Computed values

Within r2SCAN+rVV10, NaVOBr3Cl (space group P1) is found to have a volume of 23 Å3/atom.
Within r²SCAN, WPt5 (space group P-62m, hexagonal) (at 1.5 GPa) is found to have a volume of 15 Å3/atom.
Within OFR2, CaLaRh2 (space group P4/mmm, tetragonal) is found to have a volume of 21 Å3/atom.
HfMoVN3 (space group Imm2, orthorhombic) was studied in HSE06, where its volume equals 10 Å3/atom.
InAl2PAs2 (space group I-4m2, tetragonal) (at 2 GPa) was studied in PBEsol, where its volume equals 23 Å3/atom.
CaCd2ZnSe4 (space group R3m, rhombohedral) (at 4 GPa) was studied in r²SCAN, where its volume equals 27 Å3/atom.
Within PET-OMat-S (machine-learned potential), B3N2P (space group I-4m2, tetragonal) (under uniaxial strain of +4.5% in the [100] direction) is found to have a volume of 8 Å3/atom.
MgYLa2O (space group P4/mmm, tetragonal) was studied in r²SCAN, where its volume equals 26 Å3/atom.
TlBiS2 (space group R-3m, rhombohedral) (at 2 GPa) was studied in r²SCAN, where its volume equals 26 Å3/atom. In experiments on TlBiS2 (R-3m) at ambient pressure, the volume is 26.59 Å³/atom (295 K, diffraction).
Within PBEsol, ScHfTi4 (space group P-6) is found to have a volume of 18 Å3/atom.
KAgZrF6 (space group P312) was studied in HSE12+SOC, where its volume equals 19 Å3/atom.
Within r2SCAN+rVV10, Cd2MnI6 (space group P-31m, trigonal) is found to have a volume of 35 Å3/atom.
In2ZrN2 (space group R-3m, rhombohedral) was studied in r2SCAN+D3(BJ), where its volume equals 17 Å3/atom.
GaAlB2N4 (space group Pm, monoclinic) (under biaxial strain of +1.5% in the (010) plane) was studied in PBEsol, where its volume equals 8 Å3/atom.
MgBeGe2P4 (space group I-4) (-1% biaxial strain in the (110) plane) was studied in PBEsol, where its volume equals 19 Å3/atom.
Within PBEsol, BiSb3Nb4O16 (space group P1, triclinic) (remark: doubtful: the cell isn't fully relaxed) is found to have a volume of 14 Å3/atom.
Sb2Te5 (space group C2/m, monoclinic) was studied in rVV10, where its volume equals 37 Å3/atom.
CsSnP (space group R3m) was studied in LDA, where its volume equals 32 Å3/atom.
Y2O2BrI (space group P4mm) was studied in r2SCAN+D3(BJ), where its volume equals 22 Å3/atom.
Si3GeSn2 (space group Imm2, orthorhombic) was studied in PBEsol, where its volume equals 25 Å3/atom.
Within rigid-ion Morse (force field), CaGe4O9 (space group C2, monoclinic) (under biaxial strain of -0.5% in the (010) plane) is found to have a volume of 13 Å3/atom.
ordered Na0.5Rb0.5O (space group Imm2, orthorhombic) was studied in LDA, where its volume equals 17 Å3/atom.
Within r2SCAN+D3(BJ)-ATM, CaLuRh2 (space group Cmmm, orthorhombic) is found to have a volume of 19 Å3/atom.
Within r2SCAN+rVV10, L12 TiPt3 (at 12 GPa) is found to have a volume of 14 Å3/atom. Experiment gives TiPt3 (Pm-3m) at ambient pressure a volume of 14.80 Å³/atom (diffraction).
Within BLYP, ordered Sn0.5Ge0.4Si0.1 (space group Imm2, orthorhombic) (at 2 GPa) is found to have a volume of 30 Å3/atom.
Within PBEsol, Ga4NAs3 (space group Cm, monoclinic) is found to have a volume of 19 Å3/atom.
Within PBEsol, NbO (space group Pm-3m, cubic) (at 7.5 GPa) is found to have a volume of 12 Å3/atom. When NbO (Pm-3m) at ambient pressure is measured, the volume is 12.44 Å³/atom (diffraction).
CuIn3N2S2 (space group P-4m2, tetragonal) was studied in SevenNet-l3i5 (machine-learned potential), where its volume equals 19 Å3/atom.
Within SevenNet-0 (machine-learned potential), Rh5Pt (space group Cmmm, orthorhombic) is found to have a volume of 14 Å3/atom.
Within LDA, GaTe (space group R-3m) is found to have a volume of 29 Å3/atom. When GaTe (C2/m) is measured, the volume is 29.94 Å³/atom (diffraction).
Within HSE12, Sc3MoRu4 (space group P4/mmm, tetragonal) is found to have a volume of 16 Å3/atom.
Within r2SCAN+SOC, Na2AcYS4 (space group P2/m, monoclinic) is found to have a volume of 25 Å3/atom.